Computed values

formula, space group, case, expt., method, remark, result
rhombohedral Al₆BAs₇, "R3m, no. 160", -, -, DFT-HSE06, -, lattice parameter a 3.930 Å; lattice constant c 67.78 Å; D_calc 3.831 g/cm^3; avg. NN distance r_NN 2.371 Å; shortest Al–neighbor distance in the first coordination shell 2.426 Å; longest Al–neighbour distance in the first coordination sphere 2.464 Å
monoclinic Pd₇Pt₃Fe₂, "C2/m, no. 12", same cell size and shape as Fe₂Pt₃Ni₇, -, DFT-HSE06, -, calculated E_gap 0.0 eV
C2H6Hg2O6S2, C2/c, at 1.5 GPa, -, r2SCAN+D4, -, CBM effective mass 0.65 m₀
SrBiCuS2Se, Cmcm, -, -, AK13, doubtful, m_h* (harmonic average over directions) 2.899 m₀
tetragonal digallium pentatelluride, "I4/m, no. 87", -, "Ga2Te5 (I4/m): smallest direct gap 1.36 eV (film, optical absorption corrected for scattering)", DFT-HSE06, -, calculated direct band gap 1.682 eV; m_h* (harmonic average over directions) 0.457 m₀
ScInSe2, P-3m1, -, -, SG4, -, cell volume per atom 24 A^3/atom
orthorhombic AlCo₂YCa, "Imm2, no. 44", -, -, PBEsol+DMFT, -, largest local d moment surviving at long times in the paramagnet 0.244 μB; instantaneous d-shell moment (maximum over sites) 1.417 μB; quasiparticle mass renormalization 1.375
FeGa3, P42/mnm, -1.5% uniaxial strain along [100], -, DFT-PBEsol, -, CBM effective mass 0.86 m₀
Ti2SSe3, -, sheet, -, DFT (LDA), -, "near-Fermi-level density of states (DOS, window half-width ≈ 0.2 eV) 0.281 states/eV per atom"
ZnO2, Pa-3, +1.5% uniaxial strain along [111], -, DFT-PBEsol, -, E_strained − E_unstrained 1.097 meV per atom; uniaxial stress σ (positive in tension) 2.717 GPa
rhombohedral BaRbCl₃, "R3̄, no. 148", -, -, PET-OMat-S (machine-learned potential), -, G_H 4.57 GPa; Hill Young's modulus E_H 12.33 GPa; single-crystal elastic constant C11 23.76 GPa; single-crystal elastic constant C12 14.66 GPa; single-crystal elastic constant C13 10.00 GPa; single-crystal elastic constant C33 13.64 GPa
monoclinic VMgF₆, "Cm, no. 8", -, -, DFT-PBEsol, -, formation energy per atom -3.0 eV per atom
monoclinic Cd₂Hg₂S₂TeSe, "Cm, no. 8", R3m ordering, -, Stillinger-Weber (force field), -, cell volume per atom 28 A^3/atom
hexagonal sodium bromide, "P6₃/mmc, no. 194", at 3 GPa, "NaBr (cubic, Fm-3m) at ambient pressure: density 3.2 g/cm³ (298 K)", DFT-PBEsol, -, D_calc 3.057 g/cm^3; avg. NN distance r_NN 2.752 Å; mean Na-site bond distance (CN = 4) 2.774 Å
orthorhombic NiPt₆Co₂, "Fmmm, no. 69", -, -, EAM (force field), -, B_0 249 GPa
AlHf₂C MAX phase, -, -, -, DFT-PBEsol, -, "single-crystal elastic constant C33 268.4 GPa; single-crystal elastic constant C44 108.2 GPa; Poisson's ratio (Voigt–Reuss–Hill average) 0.193; longitudinal acoustic velocity (polycrystalline average) 5.376 km s⁻¹; speed of sound (shear waves, polycrystal) 3.316 km s⁻¹; Debye temperature derived from elastic moduli 429.7 K"